compound & symmetry & case & measured & method & remark & result \\
\hline
PdPtGe2 & Pmc2_1, no. 26 & - & - & PET-OMAD-S (machine-learned potential) & - & modulus of rigidity (Hill average) 50.67 GPa; polycrystalline Young's modulus (Hill) 136.2 GPa; highest Gamma-point phonon wavenumber of the calculated cell 241.1 cm⁻¹ \\
WMoZr2Ge4Si4 & Pmm2, no. 25 & 1:1 superlattice & - & r2SCAN meta-GGA & - & mean bond length at the Mo site for 10-fold coordination 2.761 Å \\
GdScO3 & P3m1 & 3 + 3 superlattice & GdScO3 (Pnma): volume = 12.47 Å³/atom (diffraction) & MACE-MPA-0 (machine-learned potential) & - & average volume per atom 12.9 Å^3/atom \\
Sn2Ge2SSeTe2 & Pm, no. 6 & 2:2 superlattice & - & DFT-LDA & doubtful: the gap is so narrow that the bands may be inverted & hole effective mass (harmonic mean over directions) 0.208 m_0 \\
VPO3 & - & sheet, two layers, turned 180°, O over O & - & PBE+D3(BJ) & - & vertical separation of the two layer centers 5.972 Å \\
VGeSe4 & P-3m1 & 2 + 2 superlattice & - & PBE+D3(BJ) & - & spin polarization near the Fermi level 44.65 %; maximum spin magnetic moment on a single atom 1.121 μ_B \\
Hf2N2IBr & - & two-dimensional crystal, double layer, interlayer rotation 180°, I at the N top site & - & DFT-LDA & doubtful & ionization energy 5.56 eV \\
Hf2SSeTe2 & P3m1, no. 156 & - & - & GGA-PBE & - & density of states within about 0.4 eV of the Fermi energy 0.216 states/eV per atom \\
ScInSTe2 & - & two-dimensional crystal, bilayer, 0° twist, S atop Te & - & PBE+D3(BJ) & - & cell length a 4.038 Å; average nearest-neighbor distance 2.750 Å; distance between the outermost atomic planes 16.77 Å; vertical separation of the two layer centers 10.20 Å \\
Ga3PAsSb & P3m1, no. 156 & - & - & PET-OMAD-S (machine-learned potential) & - & average volume per atom 23.6 Å^3/atom \\
WS2 & - & two-dimensional crystal & - & r²SCAN+rVV10 & - & calculated band gap Eg 1.98 eV \\
InAlSc4N6 & Pmmm, no. 47 & 1:1 superlattice & - & GGA-PBE & doubtful & CBM effective mass 0.37 m_0 \\
Al2In2AsSb3 & Pmm2, no. 25 & - & - & GGA-PBEsol & doubtful: it includes the strain energy of another functional's geometry & formation enthalpy -0.13 eV per atom \\
SnHfCl8 & P2, no. 3 & 1:1 superlattice & - & r²SCAN+D3(BJ) & - & volumetric mass density 3.595 g/cm³; average nearest-neighbor distance 2.377 Å; cell length a 6.167 Å; b lattice parameter 7.288 Å; c 6.295 Å; conventional-cell β 108.5 ° \\
WTaS4 & P-6m2, no. 187 & - & - & rev-vdW-DF2 & - & average volume per atom 18.6 Å^3/atom \\
CaFeO2 & P4/mmm & - & - & revPBE & - & magnetization M 0.72 μ_B/atom \\
NiPdCo & P3m1, no. 156 & - & - & DFT-LDA & - & density of states within about 0.4 eV of the Fermi energy 1.276 states/eV per atom; spin polarization near the Fermi level -60.87 %; maximum spin magnetic moment on a single atom 1.752 μ_B \\
NbTaCN & Pm, no. 6 & - & - & LAK & - & average volume per atom 11.4 Å^3/atom \\
Ga2TeSe & - & two-dimensional crystal, bilayer, 0° twist, Te atop Se & - & rev-vdW-DF2 & doubtful & ionization energy 5.64 eV \\
SnGaTi4 & P-3m1, no. 164 & 2:2 superlattice & - & MACE-MPA-0 (machine-learned potential) & - & average volume per atom 17.3 Å^3/atom \\
Zn4P2IBr & P3m1, no. 156 & 1:1 superlattice & - & PBE+D3(BJ) & - & calculated band gap Eg 0.15 eV \\
BiPd2Co2SbAs2 & Pmm2, no. 25 & 2:2 superlattice & - & GGA-PBEsol & - & formation enthalpy -0.20 eV per atom \\
CdMgS2 & I-42d, no. 122 & - & - & revPBE & - & average volume per atom 25.3 Å^3/atom \\
KLaTiRuO6 & P4mm & 1 + 1 superlattice & - & GGA-PBEsol & - & formation enthalpy -2.52 eV per atom \\